{"formula": "tetragonal Li3La", "sg": "No. 123", "xc": "DFT-r2SCAN", "volume [Å³/atom]": 27.8}
{"formula": "monoclinic CoPtNi2Si4", "sg": "No. 6", "case": "+2.4% (001) biaxial strain", "xc": "DFT-r2SCAN", "longest distance from Co to its first shell of neighbours [Å]": 2.789, "strain normal to the (001) plane [%]": -2.047}
{"formula": "rhombohedral InAlO3", "sg": "No. 160", "case": "+0.8% [0001] uniaxial strain", "xc": "DFT-r2SCAN", "calculated smallest direct gap [eV]": 2.862}
{"formula": "orthorhombic Lu3NbO7", "sg": "No. 63", "xc": "MACE-MPA-0+D3(BJ) (machine-learned potential)", "remark": "without LO-TO splitting", "top optical phonon [cm-1]": 924}
{"formula": "L10 PdFe", "observed": "PdFe (disordered fcc, Fm-3m): saturation moment per atom 1.5 μB (298 K, atomically disordered)", "xc": "DFT-PBEsol", "net moment [μB/atom]": 1.62}
{"formula": "hexagonal Au2AgPd", "sg": "No. 187", "xc": "DFT-PBE", "density [g/cm³]": 14.68, "mean distance to the nearest neighbour [Å]": 2.872, "lattice constant a [Å]": 2.897, "lattice constant c [Å]": 9.466, "mean distance from the Pd site to its 12 nearest neighbours [Å]": 2.881}
{"formula": "cubic LuN", "sg": "No. 225", "observed": "LuN (Fm-3m): highest zone-centre phonon 273 cm⁻¹ (film, far-infrared FTIR)", "xc": "DFT-PBEsol", "remark": "without LO-TO splitting", "top optical phonon [cm-1]": 236}
{"formula": "cubic spinel CdIn2O4", "xc": "DFT-PBEsol", "lowest optical phonon at the zone centre (negative if imaginary) [cm⁻¹]": 81.41, "birefringence (extraordinary less ordinary index)": 0.000}
{"formula": "Mg2ZnO3", "sg": "P3m1", "xc": "mBJ", "mean electron mass [m_e]": 0.45}
{"formula": "monoclinic MnZnS2", "sg": "No. 8", "case": "-0.75% (001) biaxial strain", "xc": "PET-OMat-S (machine-learned potential)", "volume [Å³/atom]": 21.0}
{"formula": "orthorhombic Si2SnGeO8", "sg": "No. 35", "xc": "TPSS", "remark": "doubtful: it includes the strain energy of another functional's geometry", "energy of formation [eV/atom]": -2.17}
{"formula": "hexagonal Cs2YAsSe", "sg": "No. 187", "case": "+2.4% [11-20] uniaxial strain", "xc": "DFT-PBEsol", "remark": "doubtful", "lattice constant c [Å]": 10.99}
{"formula": "trigonal MgZnO2", "sg": "No. 156", "observed": "MgZnO2 (alloy, P63mc): band gap 4.5 eV (film)", "xc": "GW (G₀W₀@PBEsol)", "calculated smallest direct gap [eV]": 3.588}
{"formula": "GeSi2N4", "sg": "Pm", "case": "+1.5% shear strain between [010] and [100]", "xc": "MACE-MPA-0 (machine-learned potential)", "energy relative to the unstrained cell [meV/atom]": 0.689, "shear stress [GPa]": 1.309}
{"formula": "trigonal TaSnS3Se", "sg": "No. 156", "xc": "PBE+D3(BJ)", "density of states within about 0.2 eV of the Fermi level [states/eV per atom]": 0.434}
{"formula": "orthorhombic CaCoB3O7", "sg": "No. 67", "xc": "PBE+U", "largest spin moment on one atom [μB]": 0.000}
{"formula": "AlInGa2O6", "sg": "P-3m1", "xc": "GLLB-SC", "remark": "doubtful", "hole mass (harmonic mean over directions) [m_e]": 2.344}
{"formula": "Cs2TaNbO6", "sg": "P4/mmm", "xc": "r2SCAN+rVV10", "remark": "doubtful: it includes the strain energy of another functional's geometry", "energy of formation [eV/atom]": -2.67}
{"formula": "wurtzite CuCl", "sg": "No. 186", "observed": "volume 21.25 Å³/atom (diffraction)", "xc": "DFT-PBE", "volume [Å³/atom]": 20.0}
{"formula": "tetragonal W2GeSiO8", "sg": "No. 82", "xc": "DFT-r2SCAN", "energy of formation [eV/atom]": -1.93}
{"formula": "orthorhombic TaNbW2Se8", "sg": "No. 25", "xc": "GFN1-xTB (tight binding)", "density of states within about 0.4 eV of the Fermi level [states/eV per atom]": 0.470, "shear modulus (Hill average) [GPa]": 25.20, "Young's modulus (Hill average) [GPa]": 65.57, "Poisson's ratio (Hill average)": 0.301}
{"formula": "trigonal InAlSb2", "sg": "No. 156", "case": "+0.5% (0001) biaxial strain", "xc": "RPBE", "energy relative to the unstrained cell [meV/atom]": 0.478, "mean in-plane stress, positive in tension [GPa]": 0.431}
{"formula": "InAlP2", "sg": "P-6m2", "xc": "DFT-PBEsol", "bulk modulus [GPa]": 74}
{"formula": "monoclinic TaMo3S7Te", "sg": "No. 8", "case": "-1.5% (100) biaxial strain", "xc": "PBE+D3(BJ)", "volume [Å³/atom]": 18.0}